{"formula": "CaScAl6", "sg": "P4/mmm", "xc": "N12", "volume per atom [A^3/atom]": 18.3}
{"formula": "Ga2Al2N3P", "sg": "Cm", "case": "-1% uniaxial strain along [001]", "xc": "DFT-PBEsol", "computed band gap [eV]": 0.00}
{"formula": "Ni2B", "sg": "I4/mcm", "case": "+1% uniaxial strain along [001]", "xc": "DFT-PBEsol", "near-Fermi-level density of states (DOS, window half-width ≈ 0.2 eV) [states/eV per atom]": 0.601, "E_strain [meV/atom]": 0.758, "uniaxial tensile stress (negative in compression) [GPa]": 2.891}
{"formula": "Sr6SbP5", "sg": "P31m", "case": "on the lattice of Ca6SbP5", "xc": "DFT-r2SCAN", "me* [m_e]": 0.32}
{"formula": "UFeS3", "sg": "Cmcm", "case": "+0.8% uniaxial strain along [001]", "xc": "DFT-PBEsol", "computed band gap [eV]": 0.00}
{"formula": "Au2Ag6As", "sg": "Immm", "xc": "DFT-r2SCAN", "ΔHf [eV atom⁻¹]": 0.01}
{"formula": "CrN", "sg": "I4/mmm", "case": "-3% uniaxial strain along [100], other dimensions held", "xc": "TASK", "magnetization M [μ_B/atom]": 0.00}
{"formula": "ScIn2Te4", "sg": "R-3m", "xc": "r2SCAN+D3(BJ)", "ΔHf [eV atom⁻¹]": -0.72}
{"formula": "Fr2AsOF5", "sg": "I4mm", "case": "at 4.5 GPa", "xc": "DFT-HSE06", "volume per atom [A^3/atom]": 18.9}
{"formula": "SnGeSeTe", "sg": "R3m", "case": "+2% biaxial strain in the (10-10) plane, other dimensions held", "xc": "mBEEF", "E_strain [meV/atom]": 3.782, "avg. in-plane stress (+ = tension) [GPa]": 1.019}
{"formula": "LiO2I", "sg": "P42/ncm", "xc": "SevenNet-l3i5+D3(BJ) (machine-learned potential)", "C44 [GPa]": 18.91, "Poisson's ratio from the Hill-averaged bulk and shear moduli": 0.331}
{"formula": "Au5AgP", "sg": "P4/mmm", "xc": "DFT (LDA)", "volume per atom [A^3/atom]": 16.9}
{"formula": "Sb2Ga2Se3Te3", "sg": "P2/m", "xc": "rev-vdW-DF2", "near-Fermi-level density of states (DOS, window half-width ≈ 0.2 eV) [states/eV per atom]": 0.348}
{"formula": "Zr2TiPd2Ni2As4", "sg": "Pm", "xc": "PET-OMat-S+D3(BJ) (machine-learned potential)", "min. optical phonon freq. at Γ (imag. as negative) [1/cm]": 86.77}
{"formula": "Sr2PdCoSi2", "sg": "P-4m2", "xc": "MS-PBEl", "ΔHf [eV atom⁻¹]": -0.47}
{"formula": "HfZr2Se6", "sg": "P-31c", "xc": "r2SCAN0", "computed band gap [eV]": 1.97}
{"formula": "TiCuPt3Al", "sg": "Amm2", "xc": "MACE-MPA-0 (machine-learned potential)", "min. optical phonon freq. at Γ (imag. as negative) [1/cm]": -33.11}
{"formula": "TaW2Rh", "sg": "Fm-3m", "xc": "PET-OMat-S (machine-learned potential)", "vL (polycrystal) [km s⁻¹]": 4.382, "S-wave velocity of the polycrystalline material [km s⁻¹]": 2.021, "θD^el [K]": 268.1}
{"formula": "LuSc3Ru6Ni2", "sg": "R3m", "xc": "DFT-PBEsol", "volume per atom [A^3/atom]": 15.4}
{"formula": "Ga2SbNAs2", "sg": "P3m1", "case": "on the lattice of Ga2AlNAs2", "xc": "DFT-HSE06", "near-Fermi-level density of states (DOS, window half-width ≈ 0.4 eV) [states/eV per atom]": 0.286}
{"formula": "VReFe4", "sg": "F-43m", "case": "-1% biaxial strain in the (001) plane", "xc": "DFT-r2SCAN", "magnetization M [μ_B/atom]": 1.67}
{"formula": "GeO", "sg": "Pmma", "experiment": "GeO (phase not stated): formation enthalpy -261.9 kJ/mol (298 K)", "xc": "rev-vdW-DF2", "ΔHf [eV atom⁻¹]": -1.07}
{"formula": "Ti3Cu2Al4", "sg": "C2/m", "xc": "DFT-r2SCAN", "volume per atom [A^3/atom]": 15.0}
{"formula": "PtTe", "sg": "P63/mmc", "experiment": "volume 19.93 Å³/atom (diffraction)", "xc": "WC", "volume per atom [A^3/atom]": 22.0}
{"formula": "Al3NbO7", "sg": "Pnma", "xc": "DFT-HSE06", "computed band gap [eV]": 4.20}
{"formula": "YLuTi2O7", "sg": "C2", "xc": "DFT-PBEsol", "remark": "doubtful", "direction-averaged hole mass mh (harmonic mean) [m_e]": 1.352}
{"formula": "Li3AuS2", "sg": "R32", "xc": "SG4", "remark": "without LO-TO splitting", "highest Γ-point phonon frequency [1/cm]": 481}
{"formula": "NbIrCo2", "sg": "Amm2", "xc": "SevenNet-0 (machine-learned potential)", "ΔHf [eV atom⁻¹]": -0.30}
{"formula": "Hf2Sn3S4Se6", "sg": "P3m1", "case": "+1.5% biaxial strain in the (0001) plane", "xc": "DFT (LDA)", "direction-averaged hole mass mh (harmonic mean) [m_e]": 0.273}
{"formula": "Li4CuBr5", "sg": "R3m", "xc": "DFT (LDA)", "ΔHf [eV atom⁻¹]": -1.66}
{"formula": "Li2Lu2Pd2PbSi", "sg": "R3m", "xc": "DFT-r2SCAN", "direction-averaged hole mass mh (harmonic mean) [m_e]": 0.199, "Voigt–Reuss–Hill shear modulus [GPa]": 43.16, "Young's modulus E in the Hill approximation [GPa]": 112.3, "C11 [GPa]": 166.5, "C12 [GPa]": 67.40}
{"formula": "Zr3Pb3C4Ge2", "sg": "Pmm2", "xc": "DFT-HSE06", "computed band gap [eV]": 0.00}